DFT results

Compound; Space group; Theory; Remark; Result; observed
monoclinic NbSm2Na5O8; P2/m; HSE06; 4f moments left out; magnetic moment 0.00 μB per atom; -
KZn4P3; R-3m; LAK; -; volume 20.6 Å³ per atom; volume 20.19 Å³/atom (200 K, diffraction)
orthorhombic Co4Nb3B7; Cmcm; r²SCAN; -; formation energy -0.57 eV per atom; -
tetragonal BePt2PdCa2; P4_32_12; r²SCAN; -; magnetic moment 0.00 μB per atom; -
monoclinic Bi3ULa2; C2/m; PBE; -; "density 8.94 g/cm³; energy above competing phases 67 meV/atom; cohesive energy 4.38 eV/atom; states at Fermi level 0.64 per eV per atom"; -
cubic BeTlF3; Pm-3m; PBE; -; volume 11.9 Å³ per atom; -
NaAuTe; P63/mmc; r2SCAN+rVV10; -; magnetic moment 0.00 μB per atom; -
monoclinic Na2SrMgP2O8; P2_1/c; G0W0 from r2SCAN, before the exciton; -; calculated band gap by G0W0, before the exciton 8.79 eV; -